We ran HSE06+D3(BJ) on W₃S₅Se (P3m1, #156) and found that its theoretical minimum direct band gap is 1.948 eV and its hole effective mass (harmonic mean over directions) is 0.583 m_e.

When ScAgSe2 (C2/m) (on the lattice of ScAgS2) is calculated with HSE06 hybrid DFT, the theoretical minimum direct band gap is 1.879 eV.

When Ca4ZnO5 (I4) (+1.8% shear strain between [001] and [110]) is calculated with HSE06 hybrid DFT, the theoretical minimum direct band gap is 4.878 eV, the strain energy per atom is 1.003 meV per atom and the tangential stress is 1.367 GPa.

We ran HSE06 hybrid DFT on Ga₄PAsSb₂ (P3m1, #156) and found that its theoretical minimum direct band gap is 0.173 eV.

We ran r2SCAN+rVV10 on CsVOBr3Cl (P1) (on the lattice of RbVOBr3Cl) and found that its theoretical minimum direct band gap is 1.220 eV.

We ran DFT-LDA on the rubidium lithium platinum oxide Rb₂Li₂PtO₄ (C2/m, #12) and found that its theoretical minimum direct band gap is 1.175 eV.

We ran DD-r2SCANH on CdCN₂ (R3̄m, #166) (+4.5% shear strain between [0001] and [11-20]) and found that its theoretical minimum direct band gap is 4.361 eV.

When ordered In₀.₈Al₀.₂N (R3m, #160) is calculated with evGW@r2SCAN, the theoretical minimum direct band gap is 0.749 eV.

We ran HSE06 hybrid DFT on ordered Sn₀.₂₅Si₀.₂₅Ge₀.₅ (Pmm2, #25) and found that its theoretical minimum direct band gap is 0.523 eV.

We ran HSE06 hybrid DFT on gamma-CuBr (F4̄3m, #216) (at 2 GPa) and found that its theoretical minimum direct band gap is 2.174 eV. In the lab, CuBr (zincblende, F-43m) at ambient pressure shows a band gap of 2.98 eV.

When Ga₃BN₃As (P3m1, #156) is calculated with HSE06 hybrid DFT, the theoretical minimum direct band gap is 0.342 eV, the hole effective mass (harmonic mean over directions) is 0.310 m_e, the arithmetic mean of the Voigt and Reuss shear moduli is 116.9 GPa, the E_VRH is 287.0 GPa, the c11 is 353.4 GPa and the c12 is 100.1 GPa.

We ran DFT-LDA on ordered Mg₀.₅Zn₀.₅O (I4₁/amd, #141) and found that its theoretical minimum direct band gap is 3.137 eV. In experiments on Mg0.5Zn0.5O (alloy, P63mc), the band gap is 4.5 eV (film).

When the gallium niobium oxide GaNbO₄ (Pnc2, #30) is calculated with HSE06 hybrid DFT, the theoretical minimum direct band gap is 4.808 eV.

When the sodium bismuth hafnium oxide NaBiHf₂O₆ (R3, #146) (+3% uniaxial strain along [11-20]) is calculated with GGA-PBEsol, the theoretical minimum direct band gap is 3.231 eV.

We ran rMS-RPBEl on CaMgAsO4F (C2/c) (at 4 GPa) and found that its theoretical minimum direct band gap is 4.590 eV.

We ran HSE06 hybrid DFT on Hg₂Mg₂S₃Se (Pmm2, #25) (on the lattice of Cd2Mg2S3Se) and found that its theoretical minimum direct band gap is 1.768 eV.